DFT results

According to HSE06@PBE, the (010) facet of GeSi$_{2}$N$_{4}$ in P2$_{1}$/m (film 4.5 angstroms in thickness) has a computed lowest direct bandgap of 1.889 eV.
At the HSE06@PBE level, CaCdS$_{2}$O$_{8}$ in Amm2 shows a computed lowest direct bandgap of 6.074 eV.
At the PBE+D3 level, a sheet of Ga2SeS in P3m1 (1 layer) shows a computed lowest direct bandgap of 2.534 eV.
According to DFT (PBE), the (110) facet of 3C-SiC in F-43m (9.3-Å-thick slab passivated with hydrogen) has a computed lowest direct bandgap of 2.021 eV. As measured, bulk SiC (cubic, F-43m) has a smallest direct gap of 6.0 eV (300 K).
At the HSE06@PBE level, the (010) surface of fergusonite LaNbO4 in C2/c (17.1 Å film) shows a computed lowest direct bandgap of 5.547 eV. In the lab, bulk LaNbO4 (monoclinic fergusonite, C2/c) shows a band gap of 4.35 eV (powder, UV-vis diffuse reflectance).
At the GLLB-SC level, the (11-20) facet of ordered ZnSe$_{0.5}$Te$_{0.5}$ in P3m1 (film 6.3 angstroms in thickness) shows a computed lowest direct bandgap of 3.468 eV. When bulk ZnSe0.5Te0.5 (alloy, F-43m) is measured, the band gap is 2.12 eV.
At the PBE0@PBE level, the magnesium tungsten oxide MgWO$_{4}$ in I4$_{1}$/amd shows a computed lowest direct bandgap of 6.878 eV. In experiments on MgWO4 (wolframite, P2/c), the band gap is 4.06 eV (direct, optical absorption).
According to PBE+D4, a slab model of the (100) surface of ordered In$_{0.5}$Ga$_{0.5}$As (approximately 12 Å in thickness, {11-20}-oriented in the parent hexagonal frame, nitrogen in place of the outermost arsenic) has a computed lowest direct bandgap of 0.648 eV.